First-principles data

formula; space group; system; theory; remark; result; experimental value
orthorhombic Nb2CN; Imm2, orthorhombic; -; optB86b-vdW; -; calculated bandgap 0.00 eV; -
tetragonal TiHfCN; P4mm, tetragonal; -; PBEsol; -; "density of states N(E) averaged over approximately E_F ± 0.2 eV 0.253 states/eV per atom; shear modulus (VRH average) 198.8 GPa; E_VRH 477.2 GPa; c11 527.5 GPa; c12 169.7 GPa; c13 106.2 GPa"; -
rhombohedral Sb2Te3; R-3m, rhombohedral; -0.8% [1-100] uniaxial strain; HSE06+D3(BJ); -; V/N 30.2 Å^3/atom; unstrained Sb2Te3 (R-3m): volume 31.24 Å³/atom (diffraction)
tetragonal RuSi2; I4/mcm, tetragonal; -; r²SCAN; without LO-TO splitting; highest Γ-point phonon frequency 423 cm^-1; -
cubic Li2NaZnF6; Fm-3m, cubic; -; HSE06; -; formation enthalpy -2.12 eV/atom; -
LiTaIrAl; F-43m; +4.5% biaxial strain in the (001) plane; r²SCAN+D3(BJ); -; "energy relative to the unstrained structure 49.26 meV atom⁻¹; average in-plane stress (tensile positive) 11.98 GPa"; -
cubic Ti3Te; Pm-3n, cubic; -; HSE12s; -; density of states N(E) averaged over approximately E_F ± 0.2 eV 1.272 states/eV per atom; -
L12 Ni3Pd; -; -; rVV10; -; incompressibility 182 GPa; -
orthorhombic TaZr2CN2; Imm2, orthorhombic; -; TM; -; density of states N(E) averaged over approximately E_F ± 0.2 eV 0.314 states/eV per atom; -
tetragonal Sn3GeO8; P-4m2, tetragonal; +2% (110) biaxial strain, out-of-plane dimension fixed; r²SCAN+D3(BJ)-ATM; -; "wavenumber of the lowest-lying optical phonon at the Brillouin zone centre (negative if imaginary) 47.83 cm^-1; average high-frequency dielectric constant 3.933; isotropically averaged refractive index n(λ → ∞) 1.983"; -
CsCl-type RuAl; -; (110) in-plane biaxial strain of -1%; HSE06; -; calculated bandgap 0.00 eV; unstrained RuAl (Pm-3m): band gap 0 eV (metallic, no gap)
orthorhombic Ca2AsSb2; Immm, orthorhombic; -; HSE06; -; density of states N(E) averaged over approximately E_F ± 0.2 eV 0.197 states/eV per atom; -
MgLaZn2In; F222; -; PBEsol; -; V/N 21.8 Å^3/atom; -
orthorhombic V6WMo; Amm2, orthorhombic; -; r²SCAN; -; "electron-phonon coupling strength λ 0.783; mean free path of electrons at 300 K 2.990 nm"; -
orthorhombic SnGe3Si6; Imm2, orthorhombic; (100) in-plane biaxial strain of +3%; LDA; -; "energy relative to the unstrained structure 21.33 meV atom⁻¹; average in-plane stress (tensile positive) 5.077 GPa"; -
tetragonal B2PAs; P-4m2, tetragonal; +1.5% (100) biaxial strain, out-of-plane dimension fixed; optB86b-vdW; -; calculated bandgap 0.97 eV; -
monoclinic CsAgAsCl6; C2, monoclinic; -; SevenNet-l3i5 (machine-learned potential); -; formation enthalpy -0.93 eV/atom; -
YRu2P2; I4/mmm; on the lattice of ScRu2P2; PBEsol; -; wavenumber of the lowest-lying optical phonon at the Brillouin zone centre (negative if imaginary) 149.0 cm^-1; -
orthorhombic Ga3AlBP5; Imm2, orthorhombic; -; GFN1-xTB (tight binding); -; V/N 20.1 Å^3/atom; -
rhombohedral MgGeN2; R-3m, rhombohedral; -3% (10-10) biaxial strain, out-of-plane dimension fixed; HSE06; -; calculated direct band gap 4.726 eV; MgGeN2 (Pna21): band gap 4.28 eV (film, optical transmittance)
rhombohedral La3C; R-3m, rhombohedral; -; PBEsol; -; "D_calc 6.461 g/cm3; nearest-neighbor distance averaged over all atoms 2.832 Å; lattice parameter along the a axis 3.637 Å; lattice constant c 28.86 Å; mean first-shell distance at the La site 3.381 Å"; -
rhombohedral Zn2STe; R3m, rhombohedral; shear strain of +3.6% between the [0001] and [1-100] directions; PET-OMat-S (machine-learned potential); -; wavenumber of the lowest-lying optical phonon at the Brillouin zone centre (negative if imaginary) 33.99 cm^-1; -
trigonal Al3PAs2; P3m1, trigonal; (0001) in-plane biaxial strain of +0.8%; SCAN; -; calculated bandgap 1.75 eV; -
tetragonal V2ZnCu; P4mm, tetragonal; -; PBEsol; doubtful: the k-mesh, or the interpolation on it, may be too coarse; electrical resistivity at 300 K 37.7 μΩ·cm; -